Calculated properties

[PBEsol] cubic TiC: Poisson's ratio (Hill average) = 0.212, longitudinal speed of sound in a polycrystal = 10.21 km/s, transverse speed of sound in a polycrystal = 6.168 km/s, elastic Debye temperature = 945.7 K; vs observed: Poisson's ratio 0.182 (rock salt), longitudinal speed of sound 10.09 km/s (ceramic, 96% dense, pulse-echo ultrasonic), transverse speed of sound 6.1 km/s (ceramic, 96% dense, pulse-echo ultrasonic), Debye temperature 841 K
[PBE] cubic ordered Hf0.75Zr0.25N [Pm-3m]: Poisson's ratio (Hill average) = 0.253
[PBEsol] BeAlCo2 [Fm-3m]: Poisson's ratio (Hill average) = 0.250, longitudinal speed of sound in a polycrystal = 7.509 km/s, transverse speed of sound in a polycrystal = 4.336 km/s, elastic Debye temperature = 666.4 K
[LDA] PbNbO3 [Pm-3m]: Poisson's ratio (Hill average) = 0.403, longitudinal speed of sound in a polycrystal = 5.523 km/s, transverse speed of sound in a polycrystal = 2.228 km/s, elastic Debye temperature = 320.1 K
[PBE] γ′-AlNi3: Poisson's ratio (Hill average) = 0.295, longitudinal speed of sound in a polycrystal = 6.296 km/s, transverse speed of sound in a polycrystal = 3.397 km/s, elastic Debye temperature = 502.5 K; vs observed: Poisson's ratio 0.305 (cubic L12, ceramic, 300 K), Debye temperature 391 K (calorimetric, specific heat)
[PBEsol] half-Heusler ScPtSb: Poisson's ratio (Hill average) = 0.297, longitudinal speed of sound in a polycrystal = 4.617 km/s, transverse speed of sound in a polycrystal = 2.482 km/s, elastic Debye temperature = 299.2 K
[PBE] fcc Sc: Poisson's ratio (Hill average) = 0.319, longitudinal speed of sound in a polycrystal = 5.186 km/s, transverse speed of sound in a polycrystal = 2.676 km/s, elastic Debye temperature = 306.2 K; vs observed: Sc (P63/mmc): Poisson's ratio 0.279 (polycrystal, 295 K), longitudinal speed of sound 5.57 km/s, transverse speed of sound 3.07 km/s, Debye temperature 345.3 K
[r²SCAN] rock-salt TiN: Poisson's ratio (Hill average) = 0.218, longitudinal speed of sound in a polycrystal = 10.27 km/s, transverse speed of sound in a polycrystal = 6.163 km/s, elastic Debye temperature = 959.1 K; vs observed: Poisson's ratio 0.19 (polycrystal, 298 K), longitudinal speed of sound 9.4 km/s (Brillouin scattering), transverse speed of sound 5.72 km/s (Brillouin scattering), Debye temperature 636 K (B1, calorimetric, computed per mole of metal atoms, not per mole of all atoms, low-temperature specific heat)
[PBEsol] rock-salt CaSe [Fm-3m]: Poisson's ratio (Hill average) = 0.228, longitudinal speed of sound in a polycrystal = 5.023 km/s, transverse speed of sound in a polycrystal = 2.983 km/s, elastic Debye temperature = 334.8 K
[MACE-MPA-0 (machine-learned potential)] cubic Nb7W intermetallic [Im-3m]: Poisson's ratio (Hill average) = 0.440
[GFN1-xTB (tight binding)] zinc-blende GaP [F-43m]: Poisson's ratio (Hill average) = 0.273, longitudinal speed of sound in a polycrystal = 5.655 km/s, transverse speed of sound in a polycrystal = 3.159 km/s, elastic Debye temperature = 370.6 K; vs observed: Poisson's ratio 0.31 (single crystal), longitudinal speed of sound 6.32 km/s (298 K), transverse speed of sound 3.75 km/s, Debye temperature 445 K (zincblende)
[GFN1-xTB (tight binding)] diamond-cubic Ge [Fd-3m]: Poisson's ratio (Hill average) = 0.291, longitudinal speed of sound in a polycrystal = 4.810 km/s, transverse speed of sound in a polycrystal = 2.611 km/s, elastic Debye temperature = 299.1 K; vs observed: Poisson's ratio 0.27 (diamond, 300 K), longitudinal speed of sound 5400 m/s (low frequency), transverse speed of sound 3.2 km/s (cubic), Debye temperature 374 K